K2CuP4O12 (Cc): theory against experiment

Density: calculated: r2SCAN meta-GGA 2.92 g/cm³; r2SCAN+U 2.93 g/cm³ | expt.: 2.91 g/cm³ (single crystal, X-ray diffraction)
Volume: calculated: r2SCAN+U 13.67 Å³/atom; r2SCAN meta-GGA 13.69 Å³/atom | expt.: 13.70 Å³/atom (diffraction)